Computed values

Q: What does r²SCAN+rVV10 give for TlF₂ [P2₁/c, No. 14]?
A: The compression modulus is 38 GPa.

Task: estimate the DFT (PBE) result for Na4Al3I13 [P-43m].
Answer: ρ 1.56 g cm⁻³, decomposition energy ΔEd (compound minus competing phases) 48 meV/atom and E_coh 2.48 eV/atom

Experiment gives Tb2O2Te (I4/mmm) a volume of 19.32 Å³/atom (diffraction).
Task: estimate the r²SCAN+rVV10 result for Tb₂O₂Te [I4/mmm, No. 139].
Answer: average volume per atom 19.1 Å³/atom

Task: estimate the r2SCAN meta-GGA result for Th₃MnSb₄N₂ [P4/nmm, No. 129].
Answer: net spin moment 0.00 μB/atom

Q: What does r²SCAN+rVV10 give for RaSnCl₆ [R-3m, No. 166]?
A: The net spin moment is 0.00 μB/atom.

Q: What does DFT (PBEsol) give for GaRe2O6 [P42/mnm]?
A: The average volume per atom is 10.3 Å³/atom.

Q: What does r²SCAN+rVV10 give for B₃O₄F [Cmc2₁, No. 36] (NM calculation)?
A: The formation enthalpy is -2.62 eV/atom.

In experiments on Na2LiAlF6 (P21/c), the volume is 10.63 Å³/atom (293 K, diffraction).
Q: What does DFT (PBE) give for Na2LiAlF6 [P21/c]?
A: The average volume per atom is 11.0 Å³/atom.

Task: estimate the r2SCAN meta-GGA result for BiSc₄Te₃ [P-6m2, No. 187] (NM calculation).
Answer: average volume per atom 26.3 Å³/atom

Q: What does r²SCAN+rVV10 give for Cs3PdCl [R3c]?
A: The formation enthalpy is -0.82 eV/atom.

Task: estimate the r2SCAN meta-GGA result for Mg2MnN2 [C2/m].
Answer: ρ 3.69 g cm⁻³, decomposition energy ΔEd (compound minus competing phases) 61 meV/atom and E_coh 3.99 eV/atom

Q: What does r2SCAN meta-GGA give for Rb₂LiTc₂O₈ [C2, No. 5]?
A: The maximum atomic magnetic moment μ_max is 0.37 Bohr magnetons, the μ_0M_s is 0.00 T and the energy by which FM order is favored over the best competing order is -2 meV per magnetic atom.